Calculated properties

crystal & symmetry & case & functional & result & measured \\
\hline
ordered GaTe$_{0.5}$Se$_{0.25}$S$_{0.25}$ & - & two-dimensional (2D) nanosheet, uniaxially strained by +2% along a shortest lattice vector & PBEsol & resulting in-plane strain in the transverse direction -0.478 % & - \\
Pt$_{5}$Y & P6/mmm & - & MACE-MPA-0 (machine-learned potential) & E$_{f}$ -0.68 eV per atom & - \\
AsBi$_{5}$GaIn$_{5}$ & Pmm2 & - & PBE+D3(BJ) & E$_{f}$ 0.01 eV per atom & - \\
CGe$_{3}$ & P$\bar{4}$m2 & - & GFN1-xTB (tight binding) & B$_{0}$ 96 GPa & - \\
NiPt & R$\bar{3}$m & keeping the PtCu lattice & WC & total magnetic moment per atom 0.51 μ_B/atom & unstrained Ni0.5Pt0.5 (alloy, Fm-3m): saturation moment per atom = 0.22 μB (average moment per atom) \\
alpha-aluminium arsenate & - & under biaxial strain of +1.5% in the (0001) plane & SevenNet-l3i5+D3(BJ) (machine-learned potential) & cell volume per atom 14.0 Å3/atom & unstrained AlAsO4 (P3121): volume = 13.68 Å³/atom (diffraction) \\
Ba2LaIrO6 & R-3 & +1.2% biaxial strain in the (0001) plane & HSE06 & max. atomic spin moment m$_{s}$ 1.299 μ_B & - \\
indium gallium zinc oxide (InGaZnO$_{4}$) & R3m & under biaxial strain of -0.75% in the (0001) plane & PBE+D3(BJ) & calculated E$_{gap}$ 1.08 eV & unstrained InGaZnO4 (phase not stated): band gap = 3.4 eV \\